At the r²SCAN+rVV10 level, the (0001) surface plane of tantalum digermanide (TaGe2) (P6222) (6.7 Å film) shows a workfunction of 4.41 eV.

According to PET-OMat-S (machine-learned potential), the (11-20) surface of O3-NaScO2 (R-3m) (7.9 Å film) has an E_surf of 1.44 J m⁻².

According to MEAM (force field), hcp cobalt has a V/N of 11.1 Å³ per atom. Experimentally, it has a volume of 11.08 Å³/atom (diffraction).

According to DFT (LDA), NaSr3IrO6 (R-3c) has a density of states within about 0.4 eV of the Fermi energy of 0.508 states/eV per atom, a spin polarization near EF of -23.67 % and a maximum spin magnetic moment on a single atom of 0.675 μ_B.

According to rev-vdW-DF2, ScCd3 (0001) (P63/mmc) (7.2 Å film) has a workfunction of 4.20 eV.

At the HSE06@PBE level, a neutral Ga antisite on the Al site (site 5 of 5) in Ga3Al5As8 (P3m1) (48-atom cell) shows a calculated largest spacing between adjacent energy levels near the Fermi level of 1.511 eV and a calculated E_gap (HOMO-LUMO) of 1.511 eV.

At the HSE06@PBE level, GeSi2 (010) (Imma) (5.8 Å film, hydrogen-capped) shows a conduction band minimum below the vacuum level of 2.89 eV.

According to DFT (r2SCAN), tetragonal silver gallium sulfide (110) (8.2 Å film) has an E_surf of 0.45 J m⁻².

At the HSE06@PBE level, a 2D form of gallium(II) sulfide (GaS) shows a calculated largest spacing between adjacent energy levels near the Fermi level of 3.235 eV and a calculated E_gap (HOMO-LUMO) of 3.235 eV.

At the PET-MAD-S 1.6 (machine-learned potential) level, LaThRu6B4 (P6/mmm) shows a bulk modulus B of 208 GPa.

At the DFT-PBEsol level, a slab cut parallel to the (0001) plane of Pt2Ni (about 13 Å thick ({111} on the underlying cubic axes), with Pd for the outermost Pt) (remark: doubtful) shows a total magnetic moment per atom of 0.51 μB per atom.

According to DFT-PBE, wurtzite aluminum phosphide has a stiffness matrix element C44 of 37.40 GPa.

At the DFT-PBEsol level, In2AlP3 (010) (Cc) (18.2 Å film) shows an ionization potential (IP) of 5.39 eV.

According to DFT-PBEsol, a 2D form of TaSnS4 (P2/m) (1 layer) (remark: doubtful: it includes the strain energy of another functional's geometry) has a formation energy per atom of -0.71 eV per atom.

According to DFT (r2SCAN), InBiGaAlSb4 (100) (I-4) (6.4 Å film) (remark: doubtful: it includes the strain energy of another functional's geometry) has an E_surf of 0.29 J m⁻².

At the DFT (LDA) level, a neutral Zn vacancy in a sheet of ZnIn2S4 (28-atom cell) (remark: doubtful: the moment doesn't fit the electron count, so bands are partly filled on this k-mesh) shows a net μ_spin per cell of 1.124 μ_B and a maximum spin magnetic moment on a single atom of 0.207 μ_B.

According to DFT-PBEsol, CoNi2Si6 (11-20) (P-3m1) (3.8 Å film) has an E_surf of 1.64 J m⁻².

According to DFT-PBEsol, a slab cut parallel to the (100) plane of Li2VAlO4 (about 10 Å thick (on the ordered crystal's own axes), with Cr for the outermost V) has a mean nearest-neighbour distance of 1.853 Å, a distance between the outermost atomic planes of 8.549 Å and a substituent–host nearest-neighbor distance in the film of 1.874 Å.

According to DFT-PBEsol, Zn2STe (11-20) (P3m1) (8.1 Å film) has a conduction band minimum below the vacuum level of 3.51 eV.

At the DFT (r2SCAN) level, TiTaGe2 (010) (Amm2) (4.5 Å film) shows a calculated bandgap energy of 0.00 eV.

At the DFT-PBEsol level, a neutral P vacancy in SrCd2PSb (P3m1) (30-atom cell) shows an average outward displacement of the defect's nearest neighbors of -0.159 Å and a maximum host-atom displacement of 0.911 Å.

According to rev-vdW-DF2, B on a lattice site in rhombohedral graphite (carbon) (1 in 32) has a unit-cell parameter a of 2.478 Å, a lattice parameter c of 9.899 Å, a mean distance between the dopant and its 3 nearest neighbours of 1.491 Å and a volume change per atom of 0.798 %.

At the rev-vdW-DF2 level, P substituting for Ge in Ge2As2Te5 (P-3m1) (1 in 8) shows a substitution energy E_sub of 1.08 eV.

According to DFT-PBE, a sheet of HfSn3S4Se4 (Pm) (2 layers) (remark: doubtful) has an ionization potential (IP) of 5.83 eV.

According to DFT-PBE, a 2D form of ZrTiSn2S8 has an ionization potential (IP) of 6.48 eV.

At the DFT-PBE level, W3Ge2Si4 (I4/mmm) shows a formation energy per atom of -0.17 eV per atom.

According to PET-OMat-S (machine-learned potential), a neutral Zr vacancy in Hf2ZrS5Te (P3m1) (36-atom cell, from the pure elements) (remark: doubtful: it includes the strain energy of another functional's geometry) has a defect formation energy of 7.99 eV.

At the DFT (r2SCAN) level, Nb4TiN5 (110) (I4/mmm) (8.8 Å film) (remark: doubtful: it includes the strain energy of another functional's geometry) shows an E_surf of 1.30 J m⁻².

According to DFT-PBEsol, a 2D form of Sb4SSe5 has an ionization potential (IP) of 5.35 eV.

At the DFT-PBE level, Ni3Sn2Sb2 (001) (C2/m) (15.6 Å film) shows a workfunction of 4.40 eV.

At the WC level, PdAu2 (I4/mmm) shows a mean carrier speed at the Fermi energy of 7.984 10⁵ m/s.

At the HSE06@PBE level, GaAlS3 (001) (C2/m) (6.9 Å film) shows a calculated Eg^dir of 3.107 eV.